crystal & space group & case & functional & result & measured \\
\hline
AlAg$_{3}$O$_{3}$ & R32 & - & WC & computed band-gap energy 0.0 eV & - \\
Pt$_{4}$Se$_{7}$Te & Cm & - & GGA-PBEsol & atomic volume 20 Å³ per atom & - \\
Zr$_{2}$BiCsO$_{6}$ & P4/mmm & - & MACE-MPA-0+D3(BJ) (machine-learned potential) & B$_{0}$ 156 GPa & - \\
GeSi5N8 & I-4 & -0.8% biaxial strain in the (001) plane & GFN1-xTB (tight binding) & strain energy 1.287 meV per atom; mean in-plane normal stress in the tension-positive convention -2.416 GPa & - \\
CaHI & - & sheet & GGA-PBE & electron affinity 3.0 eV & - \\
rock salt GaN & - & - & GGA-PBEsol & Hill-averaged Poisson ratio 0.229; polycrystalline P-wave velocity 7.686 km s⁻¹; transverse wave speed c$_{T}$ in a polycrystalline solid 4.559 km s⁻¹; Debye temperature from elastic constants 712.0 K & GaN (P63mc): Poisson's ratio 0.18 (single crystal, 298 K), longitudinal speed of sound 7.8 km/s (from the single-crystal elastic constants), transverse speed of sound 4.44 km/s (from the single-crystal elastic constants), Debye temperature 600 K (298 K) \\
InSc$_{2}$Y$_{3}$N$_{6}$ & P2/m & - & PET-OMat-S (machine-learned potential) & B$_{0}$ 160 GPa & - \\
MoTa$_{3}$O$_{8}$ & Immm & at 20 GPa & AM05 & magnetization M 0.0 μB per atom & - \\